Computed values

crystal  symmetry  method  elastic constant C33 [GPa]  elastic constant C44 [GPa]  elastic constant C66 [GPa]  experiment
NaBrO₃  P2₁3  DFT (r2SCAN)  62.5  16.7  16.7  C44 = 15 GPa (cubic, single crystal, 298 K)
orthorhombic ZrCaO₃  -  BLYP  248  78.1  85.3  -
filled skutterudite CeFe4P12  Im-3  rev-vdW-DF2  359  129  129  -
CeOs4P12  Im-3  SCAN  380  134  134  -
V  Im3̄m  DFT (LDA)  315  11.4  11.4  C44 = 42.6 GPa (cubic, single crystal, 293 K)
Th3P4-type La₃S₄  -  r²SCAN+rVV10  124  32.0  32.0  -
cubic BAs  F-43m  rev-vdW-DF2  268  146  146  C44 = 149 GPa (zinc blende, single crystal, 300 K, picosecond ultrasonics with literature bulk modulus)
ferroselite (FeSe₂)  -  DFT (r2SCAN)  246  78.8  117  -